First-principles data

MEAM (force field) run on Cu (Fm3̄m), -2% uniaxial strain along [001] finished: volume = 11.8 Å3/atom [measured: unstrained Cu (Fm-3m): volume = 11.79 Å³/atom (293 K, diffraction)]